rigid-ion Morse (force field) gives barium titanate (Amm2, orthorhombic) (-2.4% biaxial strain in (001), no Poisson relaxation) (remark: doubtful) a strain energy E_s of 19.74 meV/atom and a direction-averaged in-plane stress σ_ip (positive for tension) of -10.89 GPa.

PET-OMAD-S (machine-learned potential) predicts that Ti2GaSeS2 (C2, monoclinic) (+2.4% [010] uniaxial strain) has a V/N of 16 Å^3/atom.

Experimentally, unstrained Ge0.8Si0.2 (diamond, random alloy, Fd-3m) has a band gap of 0.85 eV (300 K). HSE06@PBE gives ordered Ge0.8Si0.2 (C2/m, monoclinic) (under biaxial strain of +0.8% in the (100) plane) a calculated E_gap of 0.6 eV.

DFT (PBE) predicts that Cu2ScAlO4 (copper scandium aluminum oxide) (C2/m, monoclinic) (ε = +1% along [010], all other strain components zero) has a conduction-band effective mass of 0.63 m0.

DFT (PBEsol) gives Fe3Ni3Si2 (iron nickel silicide) (Pmmm, orthorhombic) (under biaxial strain of -2% in the (100) plane) a DOS within ~0.2 eV of E_F of 0.699 states/eV per atom, a spin polarisation of the electronic states near the Fermi level of -61.08 % and a largest on-site spin moment of 2.078 μB.

DFT (PBE) gives Ta2V3Si (tantalum vanadium silicide) (P63/mmc, hexagonal) (under biaxial strain of +1.5% in the (0001) plane) a DOS within ~0.4 eV of E_F of 1.077 states/eV per atom, a strain energy E_s of 6.021 meV/atom and a direction-averaged in-plane stress σ_ip (positive for tension) of 3.951 GPa.

PBE+U gives Sr4Ni6MoO16 (strontium nickel molybdenum oxide) (Fmm2, orthorhombic) a net spin moment of 0.0 μB per atom.

In experiments on Cs2AgBiCl6 (Fm-3m), the band gap is 2.77 eV (double perovskite). DFT (PBEsol) predicts that cesium silver bismuth chloride double perovskite has a calculated E_gap of 1.6 eV.

LAK gives vacancy-ordered double perovskite cesium hexachlorotungstate(IV) a calculated E_gap of 0.0 eV.

DFT (r2SCAN) predicts that Pt3Sn7 (Im-3m) has a formation energy per atom of -0.3 eV atom⁻¹.

PET-OMat-S (machine-learned potential) gives Cd5MgS2Se4 (P3m1, trigonal) a V/N of 28 Å^3/atom.

PBE+D3(BJ) gives ZrTiSe2Te2 (P2/m, monoclinic) (under biaxial strain of -2.4% in the (001) plane) a V/N of 24 Å^3/atom.

As measured, LaFeO3 (Pnma) has a formation enthalpy of -1374 kJ/mol (298 K). DFT (PBEsol) gives lanthanum ferrite (P3m1, trigonal) a formation energy per atom of -2.1 eV atom⁻¹.

In experiments on unstrained GeO2 (P42/mnm), the static permittivity is 14.5 (single crystal, in the basal plane, infrared reflectance). DFT (PBEsol) gives rutile germanium dioxide (P42/mnm, tetragonal) (shear strain of +6.75% between the [100] and [001] directions) a low-frequency dielectric constant of 14.

SevenNet-0 (machine-learned potential) predicts that MgLa2O4 (magnesium lanthanum oxide) (I4/mmm, tetragonal) (+1.6% [110] uniaxial strain) has a V/N of 14 Å^3/atom.

DFT (PBEsol) predicts that In4Ga3AlN8 (indium gallium aluminum nitride) (P3m1, trigonal) has a cell parameter a of 3.345 Å, a c of 21.93 Å, a volumetric mass density of 6.310 g/cm³ and a mean distance to the closest neighbouring atom of 2.009 Å.

CHGNet 0.3.0 (machine-learned potential) predicts that intermetallic AuAg (P4/mmm, tetragonal) has a bulk modulus B of 98 GPa.

EAM (force field) gives intermetallic NiAl2 (P-3m1, trigonal) (-2.4% [0001] uniaxial strain) a minimum optical phonon frequency ω_min at the Γ point (imaginary modes negative) of 165.6 1/cm.

DFT (r2SCAN) predicts that InB3N4 (C2/m) has a calculated E_gap of 0.0 eV.

DFT (PBE) gives Hf4Sn2SiGeO16 (Pmmm) (+1% uniaxial strain along [010], other dimensions held) a hole effective mass m_h* harmonically averaged over directions of 1.759 m0, a strain energy E_s of 1.267 meV/atom and an applied uniaxial stress (σ > 0 for tension) of 3.670 GPa.

GFN1-xTB (tight binding) gives NbWS4 (Cm) (-2.4% biaxial strain in the (100) plane) a V/N of 16 Å^3/atom.

DFT (PBE) gives Ga2Al5P2As5 (R3m, rhombohedral) (-4.5% [1-100] uniaxial strain) a conduction-band effective mass of 0.41 m0.

MACE-MPA-0+D3(BJ) (machine-learned potential) predicts that Ga2AlNAs2 (Imm2) (remark: doubtful: it relaxed to a cell whose proportions differ from the given one's by over 8%) has a minimum optical phonon frequency ω_min at the Γ point (imaginary modes negative) of 67.50 1/cm.

DFT (PBEsol) predicts that sodium lanthanum titanate (P4/mmm, tetragonal) has a formation energy per atom of -3.1 eV atom⁻¹.

PET-OMat-S (machine-learned potential) gives intermetallic Au3In4Sn2 (P-3m1, trigonal) (+2.25% [0001] uniaxial strain) a V/N of 25 Å^3/atom.

r2SCAN+D3(BJ) predicts that bismuth tellurobromide (P63mc, hexagonal) (lattice fixed to that of BiTeCl) has a minimum optical phonon frequency ω_min at the Γ point (imaginary modes negative) of 24.81 1/cm.

DFT (LDA) predicts that SiNiGe (P63/mmc, hexagonal) has a calculated E_gap of 0.0 eV.

PBE+U predicts that In2Cr2O7 (R-3m) has a net spin moment of 0.1 μB per atom.

DFT (PBEsol) predicts that Ti2Hf3Nb2C7 (titanium hafnium niobium carbide) (Imm2, orthorhombic) (under biaxial strain of +0.75% in the (001) plane) has a V/N of 11 Å^3/atom.

Experimentally, PtTe (orthorhombic) has a band gap of 0 eV (a metal, no gap). DFT (r2SCAN) predicts that PtTe (platinum telluride) (P63mc, hexagonal) has a calculated E_gap of 0.0 eV.

Measurements on unstrained SiO2 (P42/mnm) find an optical gap of 8.75 eV (single crystal, 290 K, optical absorption threshold). PW91 gives alpha-quartz silica (under biaxial strain of -1.6% in the (0001) plane) a calculated smallest valence-to-conduction band gap at the same k-point of 6.547 eV.

DFT (PBE) gives MgHg3ZnTe5 (magnesium mercury zinc telluride) (Cm, monoclinic) (lattice fixed to that of MgCd3ZnTe5) a calculated smallest valence-to-conduction band gap at the same k-point of 0.167 eV.